Calculated properties

When Ni2TiIn (Fm-3m) is measured, a = 6.098 Å (X-ray diffraction). We ran LAK on Heusler Ni2TiIn and found that its unit-cell edge length a is 6.176 Å.
Experiment gives LuPd3 (Pm-3m) a = 4.029 Å (diffraction). When AuCu3-type LuPd3 is calculated with SCAN, the unit-cell edge length a is 4.028 Å.
Experimentally, MnAs (P63/mmc) has a = 3.71, c = 5.69 Å (NiAs type). When alpha-MnAs is calculated with revPBE, the unit-cell edge length a is 3.730 Å and the unit-cell edge length c is 5.559 Å.
We ran r²SCAN+D4 on Zn2MoO4(SeO3) (P21) and found that its unit-cell edge length a is 5.141 Å, its lattice parameter b is 8.220 Å, its unit-cell edge length c is 7.175 Å and its unit-cell angle β is 98.44 deg.
Measurements on TiRu (Pm-3m) find a = 3.067 Å (diffraction). When B2 TiRu is calculated with HSE06, the unit-cell edge length a is 3.055 Å.
We ran r²SCAN+U on CoGa2O4 (Imma, #74) and found that its unit-cell edge length a is 5.794 Å, its lattice parameter b is 5.935 Å and its unit-cell edge length c is 8.356 Å.
Experimentally, Th3Si2 (P4/mbm) has a = 7.841, c = 4.166 Å (tetragonal). We ran optB88-vdW on Th3Si2 (P4/mbm, #127) and found that its unit-cell edge length a is 7.868 Å and its unit-cell edge length c is 4.171 Å.
In experiments on Ca(OH)2 (P-3m1), a = 3.593, c = 4.918 Å (hexagonal, powder, phase in biochar gasified at 700 C, XRD Rietveld refinement). When portlandite (Ca(OH)2) is calculated with PBE+D3, the unit-cell edge length a is 3.587 Å and the unit-cell edge length c is 4.774 Å.
As measured, CsTa3O6(SeO3)2 (P-3m1) has a = 5.515, c = 10.571 Å (293 K, diffraction). We ran BLYP on CsTa3O6(SeO3)2 (P-3m1, #164) and found that its unit-cell edge length a is 5.641 Å and its unit-cell edge length c is 11.215 Å.
In the lab, RuSb2 (Pnnm) shows a = 5.951, b = 6.674, c = 3.179 Å (X-ray diffraction, on the paper's own axes). When marcasite-type RuSb2 is calculated with HSEsol, the unit-cell edge length a is 5.903 Å, the lattice parameter b is 6.629 Å and the unit-cell edge length c is 3.151 Å.
Measurements on TiB (Pnma) find a = 6.14, c = 4.57 Å (polycrystal, Debye-Scherrer X-ray powder diffraction, on the paper's own axes). When TiB (Pnma, #62) is calculated with SCAN, the unit-cell edge length a is 6.095 Å, the lattice parameter b is 3.042 Å and the unit-cell edge length c is 4.548 Å.
As measured, LiNbO3 (R3c) has a = 5.15, c = 13.864 Å (single crystal, 298 K, congruent composition). When trigonal LiNbO3 is calculated with vdW-DF2, the unit-cell edge length a is 5.236 Å and the unit-cell edge length c is 14.222 Å.
As measured, MnAl2O4 (Fd-3m) has a = 8.258 Å (galaxite, spinel, 298 K, X-ray diffraction). We ran revPBE on MnAl2O4 spinel (Fd-3m) and found that its unit-cell edge length a is 8.321 Å.
Measurements on SiS2 (Ibam) find a = 5.564 Å (structure determination, on the paper's own axes). When orthorhombic SiS2 (Ibam) is calculated with vdW-DF3-opt2, the unit-cell edge length a is 5.480 Å, the lattice parameter b is 9.361 Å and the unit-cell edge length c is 5.561 Å.
In the lab, Y2Ti2O7 (Fd-3m) shows a = 10.09 Å (pyrochlore, X-ray diffraction). When pyrochlore Y2Ti2O7 (Fd-3m) is calculated with revPBE+D3, the unit-cell edge length a is 10.095 Å.
In the lab, CrCl2 (Pnnm) shows a = 6.621, b = 5.957, c = 3.48 Å (diffraction, on the paper's own axes). We ran RPBE on CrCl2 (Pnnm, #58) (remark: it relaxed far from the starting structure) and found that its unit-cell edge length a is 7.322 Å, its lattice parameter b is 9.166 Å and its unit-cell edge length c is 3.425 Å.